Calculated properties

With r2SCAN, we obtain for Fe3Al2B2 (space group #65) a shear modulus G of 123 GPa and a modulus of elasticity in tension of 299 GPa.
With r2SCAN, we obtain for Li2SnS3 (space group C2/c) an average volume per atom of 18.2 Å^3/atom. Measurements on it find a volume of 18.06 Å³/atom (296 K, diffraction).
With r2SCAN, we obtain for Ti6InSb (space group #38) a bulk modulus K of 113 GPa.
Calculations on AlV3O9 (space group #15) with r2SCAN yield a D_calc of 2.84 g/cc, an energy relative to competing phases of 7 meV per atom and an energy of cohesion of 5.97 eV/atom.